r2SCAN+rVV10 shifted to the HSE06 gap run on ordered Cs0.25K0.25Na0.5I (P2/m, monoclinic) finished: refractive index at 589 nm (along b) = 1.82, refractive index at 589 nm (at 4° from a) = 1.83, refractive index at 589 nm (nearly perpendicular to the ab plane) = 1.84
HSE06 run on FrCuMgSe2 (Cmme, orthorhombic) finished: calculated least direct gap = 3.26 eV, calculated band gap with spin-orbit coupling = 3.24 eV, calculated least direct gap with spin-orbit coupling = 3.24 eV
r2SCAN+rVV10 run on C26H32N2 (P-1, triclinic) finished: calculated least direct gap = 1.94 eV
r²SCAN run on Y3ScRh8 (R3m, rhombohedral) finished: volume = 17.2 Å³/atom
r2SCAN shifted to the HSE06 gap run on RbPdH (Cmcm, orthorhombic) finished: calculated onset above band gap = 0.07 eV, onset of direct absorption at 10 per μm = 2.56 eV, efficiency of an ideal solar cell 0.5 μm thick by direct absorption = 24.4 %
r2SCAN+rVV10 shifted to the HSE06 gap run on Tl4Tb3ErS8 (R-3m, rhombohedral) (remark: 4f levels left out) finished: calculated onset above band gap = 1.19 eV, onset of direct absorption at 10 per μm = 3.72 eV, direct absorption at 589 nm = 0.00 per μm, efficiency of an ideal solar cell 0.5 μm thick by direct absorption = 1.6 %
r²SCAN run on VPd9In2 (P4/mmm, tetragonal) finished: energy of formation = -0.43 eV/atom
r²SCAN run on SrIr2Zn3 (Cmcm) finished: states at Fermi level with spin-orbit coupling = 0.47 per eV per atom
r2SCAN+rVV10 run on CsLiSrBr4 (P21/m, monoclinic) finished: mean Bader basin volume (Cs) = 39.8 Å³, mean Bader basin volume (Li) = 3.5 Å³, mean Bader basin volume (Sr) = 19.9 Å³, mean Bader basin volume (Br) = 41.9 Å³
r2SCAN+rVV10 run on FrFe2Te3 (Cmcm, orthorhombic) finished: electron density of states mass = 5.8 m_e, effective density of conduction states at 300 K = 3.5e+20 per cm³, distance to the next conduction band of its spin = 0.00 eV, hole mass = 1.2 m_e, hole density of states mass = 1.9 m_e, effective density of valence states at 300 K = 6.3e+19 per cm³
r²SCAN run on Ag3Bi (Pmmn, orthorhombic) finished: shear modulus = 16.0 GPa, Young's modulus = 44.8 GPa, Poisson ratio = 0.40, density = 10.7 g/cm³, hydrostatic bulk modulus = 72.7 GPa, universal anisotropy index = 1.9
r²SCAN run on Hf3Zr3ZnSb2 (P-62m) finished: elastic constant (C11) = 224 GPa, elastic constant (C12) = 82.0 GPa, elastic constant (C13) = 81.2 GPa, elastic constant (C33) = 171 GPa, elastic constant (C44) = 81.9 GPa
r²SCAN run on CsLiBaP2O7 (P21/c, monoclinic) finished: electron density of states mass = 0.51 m_e, effective density of conduction states at 300 K = 9.2e+18 per cm³, distance to the next conduction band = 0.88 eV, hole mass = 10 m_e, hole density of states mass = 10 m_e, effective density of valence states at 300 K = 8.5e+20 per cm³
r²SCAN run on Sc3NbO (Pm-3m, cubic) finished: field gradient Vzz (Sc) = -1.95 ×10²¹ V/m², field gradient's asymmetry (Sc) = 0.00, quadrupole coupling size (Sc) = 10.4 MHz, highest NQR line (Sc) = 2.22 MHz, field gradient Vzz (Nb) = 0.00 ×10²¹ V/m², field gradient Vzz (O) = 0.00 ×10²¹ V/m²
r²SCAN run on ZrPd3Zn2 (P4/mmm, tetragonal) finished: electrons per atom (filled shells, Zr 4d) = 3.0, band centre from the Fermi level (filled shells, Zr 4d) = -2.14 eV, electrons per atom (filled shells, Pd 4d) = 9.4, band centre from the Fermi level (filled shells, Pd 4d) = -3.39 eV, electrons per atom (filled shells, Zn 3d) = 10, band centre from the Fermi level (filled shells, Zn 3d) = -7.42 eV
r2SCAN+U+rVV10 run on MnSnBr4 (C2/m, monoclinic) finished: electron mass (along c) = 0.40 m_e, electron mass (along b) = 0.47 m_e, electron mass (normal to the bc plane) = 11 m_e
r2SCAN+rVV10 run on C4H8Cl3MoO2 (P-1, triclinic) finished: bulk modulus = 14 GPa
r²SCAN run on Ca2Pd5Zn2Sb (P4/mbm) finished: energy of formation = -0.69 eV/atom
r²SCAN run on Pd3Bi (P63/mmc) finished: mean Bader basin volume (Pd) = 16.7 Å³, mean Bader basin volume (Bi) = 19.1 Å³
r2SCAN+rVV10 run on La2CoGaBi (P4/mmm) finished: field gradient Vzz (Bi) = -12.8 ×10²¹ V/m², field gradient's asymmetry (Bi) = 0.00, quadrupole coupling size (Bi) = 131 MHz, highest NQR line (Bi) = 21.8 MHz
r2SCAN+rVV10 run on Rb2PuSbTe4 (P2/m, monoclinic) finished: volume = 37.9 Å³/atom
r2SCAN+rVV10 run on RbGdSe2 (P63/mmc) finished: distance to the next valence band of its spin = 0.00 eV
r²SCAN run on Pd2RhSi (Fmmm, orthorhombic) finished: mean Bader basin volume (Pd) = 15.2 Å³, mean Bader basin volume (Rh) = 15.5 Å³, mean Bader basin volume (Si) = 10.1 Å³
HSE06 run on InAs finished: calculated least direct gap = 0.43 eV, calculated band gap with spin-orbit coupling = 0.30 eV, calculated least direct gap with spin-orbit coupling = 0.30 eV; vs measured: band gap = 0.35 eV (298 K), band gap = 0.36 eV (sphalerite, at Γ)
r²SCAN run on YCr2Al20 (Fd-3m, cubic) finished: mean Bader basin volume (Y) = 15.7 Å³, mean Bader basin volume (Cr) = 19.0 Å³, mean Bader basin volume (Al) = 15.8 Å³
r2SCAN+U run on Mn2FeReO6 (P21/c, monoclinic) finished: elastic constant (C44) = 57.5 GPa, elastic constant (C55) = 57.8 GPa, elastic constant (C66) = 66.7 GPa, elastic constant (C15) = -8.9 GPa, elastic constant (C25) = -13.8 GPa, elastic constant (C35) = 10.9 GPa
r2SCAN+rVV10 run on C11H14N2OS (P-1, triclinic) finished: volume = 9.1 Å³/atom
r²SCAN run on Bi2CdTcO6 (R3, rhombohedral) finished: sizes of spin moments (with spin-orbit coupling, Tc) = 1.68 μB
r²SCAN run on UCo2Ge2 (I4/mmm, tetragonal) finished: volume = 16.0 Å³/atom; vs measured: volume = 15.81 Å³/atom (diffraction)
r²SCAN run on beta-GaO(OH) (Pmn21) finished: gap slope with pressure = 67.6 meV/GPa, calculated gap slope with log volume = -10.1 eV, calculated least direct gap slope with log volume = -9.16 eV, hydrostatic bulk modulus = 150 GPa
r²SCAN run on Ag12Al3Sn (P4/mmm, tetragonal) finished: states at the Fermi level = 0.31 per eV per atom
r²SCAN run on Np2AsON (P3m1) finished: states at the Fermi level = 0.17 per eV per atom